DFT results

LDA gives MgSc3O (Pm-3m) an E<sub>f</sub> of -1.44 eV per atom.
HSE06 gives ordered HgSe<sub>0.5</sub>Te<sub>0.5</sub> (R3m) ((11-20) biaxial strain, ε = +1.5%) a volume of 32.9 Å³ per atom.
rMGGAC predicts that NbMoSeTe<sub>3</sub> (P3m1) ((0001) biaxial strain, ε = +1.5%) (remark: doubtful: the run may have ended in a false, metastable or unconverged electronic or spin state) has an electronic density of states near the Fermi level (within about 0.2 eV) of 0.573 states/eV per atom and a highest spin magnetic moment among all atomic sites of 0.001 Bohr magnetons.
HSE06 predicts that ordered In<sub>0.4</sub>Al<sub>0.6</sub>As<sub>0.6</sub>P<sub>0.4</sub> (Imm2) (pressurized to 4 GPa) has a calculated E<sub>gap</sub> of 1.85 eV.
PBEsol gives PbGa2S2Se2 (Cccm) a lowest optical-branch frequency at the BZ center (negative for an imaginary mode) of 26.56 cm-1, a mean high-frequency relative permittivity of 9.002 and a n<sub>∞</sub> (orientational average) of 3.000.
TASK gives ordered Zn<sub>0.5</sub>Cd<sub>0.5</sub>S<sub>0.5</sub>Se<sub>0.5</sub> (Cm) ((001) biaxial strain, ε = +0.5%) a calculated E<sub>gap</sub> of 2.63 eV. In experiments on Zn0.5Cd0.5S0.5Se0.5 (wurtzite, P63mc), the band gap is 2.43 eV (film, 300 K, optical transmission).
r2SCAN gives Sr<sub>2</sub>TaNbO<sub>7</sub> (Cm) ((001) biaxial strain, ε = -3%) an energy relative to the unstrained structure of 9.322 meV atom⁻¹ and an average in-plane stress (σ<sub>xx</sub> + σ<sub>yy</sub>)/2 (tensile > 0) of -2.895 GPa.
WC gives K<sub>3</sub>BP<sub>2</sub> (C2/c) a volume of 28.0 Å³ per atom. When K3BP2 (C2/c) is measured, the volume is 29.20 Å³/atom (diffraction).
optB88-vdW gives CaIrRh (Imma) (on the lattice of SrIrRh) an electronic density of states near the Fermi level (within about 0.2 eV) of 1.052 states/eV per atom.
PBEsol predicts that Ag2ZrF6 (P-31m) has a m<sub>e</sub>* of 0.63 m0.
r2SCAN gives GaInS2 (R-3m) a volume of 21.0 Å³ per atom.
PET-OMat-S (machine-learned potential) gives ThTlInF<sub>6</sub> (P-6) ((0001) biaxial strain, ε = +1.5%) a volume of 18.5 Å³ per atom.
HSE06 gives Ag<sub>2</sub>CoAl<sub>3</sub> (P4/mmm) a lowest optical-branch frequency at the BZ center (negative for an imaginary mode) of 67.12 cm-1.
PBEsol predicts that ordered Mg<sub>0.6</sub>Zn<sub>0.4</sub>Te (I-4m2) (under uniaxial strain of +0.75% in the [001] direction) has a static dielectric constant κ of 9.4.
HSE06 gives SrErIr<sub>4</sub> (F-43m) a volume of 18.1 Å³ per atom.
PET-MAD-S 1.6 (machine-learned potential) predicts that Al<sub>4</sub>BSb<sub>5</sub> (R3m) has a volume of 27.2 Å³ per atom.
LDA gives CdZn<sub>2</sub>S<sub>2</sub>Te (P3m1) a Hill shear modulus of 25.32 GPa, a Hill Young's modulus E<sub>H</sub> of 67.26 GPa, an elastic constant C<sub>11</sub> of 103.9 GPa, an elastic constant C<sub>12</sub> of 46.26 GPa and an elastic constant C<sub>13</sub> of 42.52 GPa.
PET-OMat-S (machine-learned potential) gives ordered GeS<sub>0.5</sub>Se<sub>1.5</sub> (C2/m) (remark: doubtful: it includes the strain energy of another functional's geometry) an E<sub>f</sub> of -0.12 eV per atom.
LDA predicts that Ni3C (R-3c) (+2% biaxial strain in the (10-10) plane) has a calculated E<sub>gap</sub> of 0.00 eV.
r2SCAN+rVV10 gives Ge3SiO8 (Immm) (on the lattice of Sn3SiO8) a calculated direct band gap of 0.537 eV.
AK13 predicts that GaTaO<sub>4</sub> (C2/m) has a m<sub>e</sub>* of 1.69 m0.
HSE06 gives Au<sub>3</sub>Cu (Pm-3m) (uniaxial strain ∥ [111]: -4.5%, transverse dimensions constant) (remark: doubtful) an electronic density of states near the Fermi level (within about 0.2 eV) of 0.233 states/eV per atom and an average Fermi velocity of 10.80 10⁵ m/s.
r2SCAN gives KCuC<sub>2</sub> (P4/mmm) a lowest optical-branch frequency at the BZ center (negative for an imaginary mode) of 64.20 cm-1.
vdW-DF gives AgAlO<sub>2</sub> (I-42d) (remark: without LO-TO splitting) a highest Γ-point phonon frequency of 781 cm-1. Experiment gives AgAlO2 (3-layer polytype, R-3m) a highest zone-centre phonon of 711 cm⁻¹ (powder, Raman).